DFT results

Li2SOH2 (Pmn21) was studied in N12, where its theoretical band gap E_g equals 3.54 eV.
RuNiMgGa (F-43m) (on the lattice of RuNiZnGa) was studied in HISS, where its theoretical band gap E_g equals 0.00 eV.
Within DFT (r2SCAN), Ba2Zn3 (P-3m1) is found to have a theoretical band gap E_g of 0.00 eV.
Within DFT (r2SCAN), ordered W₁.₅Mo₀.₅AlC (P3m1) is found to have a theoretical band gap E_g of 0.00 eV.
Within DD-RSH-CAM, magnesium gallium oxide (R3m) is found to have a theoretical band gap E_g of 6.11 eV.
Within hybrid DFT (HSE06), ordered Sr₀.₅Ca₀.₅AlSiO₄F (C2) is found to have a theoretical band gap E_g of 7.15 eV.
Within hybrid DFT (HSE06), L-antimony(III) oxide fluoride (Pnma) is found to have a theoretical band gap E_g of 4.13 eV.
ordered Sc₀.₈₇₅Al₀.₁₂₅N (I4/mmm) was studied in DFT (LDA), where its theoretical band gap E_g equals 0.00 eV.
Within HISS, Y₂ScPt₆Pd₃ (C2/m) is found to have a theoretical band gap E_g of 0.00 eV.
ordered Mg₀.₅Hg₀.₅Te (P4̄m2) was studied in vdW-DF-cx, where its theoretical band gap E_g equals 0.58 eV.
Within evGW0@r2SCAN, Li2SrI4 (C2/m) is found to have a theoretical band gap E_g of 6.56 eV.
Within DFT (r2SCAN), Co₂PdSn₄ (R3̄m) (ε_biax = +1.5% in the (0001) plane) is found to have a theoretical band gap E_g of 0.00 eV.
AlBN2 (P-4m2) (at 10 GPa) was studied in DD-RSH-CAM, where its theoretical band gap E_g equals 5.29 eV.
Within HISS+SOC, Ti₂NbPt (Fm3̄m) is found to have a theoretical band gap E_g of 0.00 eV.
InAl2Ga3N6 (P1) was studied in HSE12s, where its theoretical band gap E_g equals 3.57 eV.
CuGeAsTe (R3m) was studied in v2-sregTM, where its theoretical band gap E_g equals 0.00 eV.
Within hybrid DFT (HSE06), GeSc₂STe₃ (R3m) (ε_biax = +1% in the (0001) plane) is found to have a theoretical band gap E_g of 0.00 eV.
Ba2AuAs (Fm-3m) was studied in M06, where its theoretical band gap E_g equals 1.41 eV.
Within DFT (r2SCAN), Mg3Zn2O5 (R-3m) (+1.6% biaxial strain in the (0001) plane, other dimensions held) is found to have a theoretical band gap E_g of 3.44 eV.
Within DFT-PBEsol, Mg₄Bi₂AsPO₁₂ (Amm2) (external pressure of 1.5 GPa) is found to have a theoretical band gap E_g of 3.58 eV.
Within r2SCAN-L, InAl₂N₃ (P3m1) (ε_[0001] = +1%, uniaxial) is found to have a theoretical band gap E_g of 1.22 eV.
Within HSE12s, Ti₃S₂Se₄ (P3̄m1) is found to have a theoretical band gap E_g of 0.00 eV.
Within DD-r2SCANH+SOC, SrZrAsPO₈ (Cm) is found to have a theoretical band gap E_g of 7.64 eV.
Within WC, MgSc₂In (Cmcm) is found to have a theoretical band gap E_g of 0.00 eV.
Au2CdSiSeTe3 (Cm) was studied in hybrid DFT (HSE06), where its theoretical band gap E_g equals 0.51 eV.
YScGe₂O₇ (C2) (ε_biax = -1.6% in the (001) plane) was studied in DFT (LDA), where its theoretical band gap E_g equals 4.19 eV.
Within GW (G₀W₀@r2SCAN), BeCu₂GeTe₂Se₂ (C2) is found to have a theoretical band gap E_g of 0.59 eV.
Within PBEsol+D3, Ga₃GeCN₃ (Pm) is found to have a theoretical band gap E_g of 2.10 eV.
Within optB88-vdW, Al3Co2 (P-3m1) is found to have a theoretical band gap E_g of 0.00 eV.
LaZnSi (P63/mmc) was studied in HISS, where its theoretical band gap E_g equals 0.00 eV.
4H-SnS2 (P63mc) was studied in evGW0@r2SCAN, where its theoretical band gap E_g equals 2.41 eV. Experimentally, it has a band gap of 2.22 eV (4-layer polytype, optical absorption).
Within WC, Mg2LaZnP3 (P63/mmc) is found to have a theoretical band gap E_g of 0.49 eV.